According to PBEsol, Sc2BN3 (space group P63mc) has a volume of 12 Å^3/atom. According to PET-OMat-S (machine-learned potential), SiSn (space group P-3m1) has a volume of 28 Å^3/atom. According to revPBE, GeSiO4 (space group Cc) (-0.8% (001) biaxial strain) has a volume of 15 Å^3/atom. At the PBE level, cubic antiperovskite Ni3ZnN shows a volume of 11 Å^3/atom. According to SevenNet-0 (machine-learned potential), Pb2LaTaO6 (space group C2/m) has a volume of 16 Å^3/atom. According to PBE, InGaAl8P10 (space group Cm) has a volume of 21 Å^3/atom. At the LDA level, Ge2SbScTe5 (space group P3m1) shows a volume of 28 Å^3/atom. At the PBEsol level, CrMnB8 (space group P2/m) shows a volume of 7 Å^3/atom. According to PBEsol, Sc2O3 (space group Pbcn) has a volume of 11 Å^3/atom. In experiments on Sc2O3 (Ia-3), the volume is 11.92 Å³/atom (diffraction). According to PBEsol, PbFe2SnO6 (space group P4/mmm) (at 6 GPa) has a volume of 11 Å^3/atom. According to SevenNet-l3i5 (machine-learned potential), Ba2TiSnO6 (space group Pmm2) has a volume of 14 Å^3/atom. At the SevenNet-l3i5 (machine-learned potential) level, AlInGa2O6 (space group P-3m1) shows a volume of 11 Å^3/atom. According to PET-OMat-S (machine-learned potential), KZnSb (space group P63mc) has a volume of 36 Å^3/atom. Measurements on KZnSb (P63/mmc) find a volume of 31.24 Å³/atom (diffraction). At the RPBE level, zirconium silicon sulfide (space group P4/nmm) (+1.6% (110) biaxial strain) shows a volume of 18 Å^3/atom. Experiment gives unstrained ZrSiS (P4/nmm) a volume of 16.86 Å³/atom (diffraction). According to PBE, hexagonal vanadium disilicide (uniaxially strained by -1.5% along [11-20]) has a volume of 13 Å^3/atom. When unstrained VSi2 (P6422) is measured, the volume is 12.82 Å³/atom (diffraction). At the PET-OMAD-S+D3(BJ) (machine-learned potential) level, InHF2 (space group P4/mmm) shows a volume of 16 Å^3/atom. At the r2SCAN level, cubic rubidium hexaiodotellurate(IV) shows a volume of 45 Å^3/atom. According to r2SCAN, Ti3CN2 (space group C2/m) has a volume of 10 Å^3/atom. At the PET-OMAD-S+D3(BJ) (machine-learned potential) level, Hf2SnPtS8 (space group P2/m) (uniaxially strained by -0.8% along [100]) shows a volume of 20 Å^3/atom. According to PBE, Ag2AuIn (space group Fm-3m) has a volume of 19 Å^3/atom. According to PET-OMat-S (machine-learned potential), PdAuBi8 (space group C222) (uniaxially strained by -2.25% along [010]) has a volume of 29 Å^3/atom. At the r2SCAN level, HfTiC2 (space group P4/mmm) shows a volume of 11 Å^3/atom. According to PBE, Cd2ZnS2Se (space group Imm2) has a volume of 25 Å^3/atom. According to PET-OMAD-S+D3(BJ) (machine-learned potential), ZrRuN2 (space group R-3m) has a volume of 10 Å^3/atom.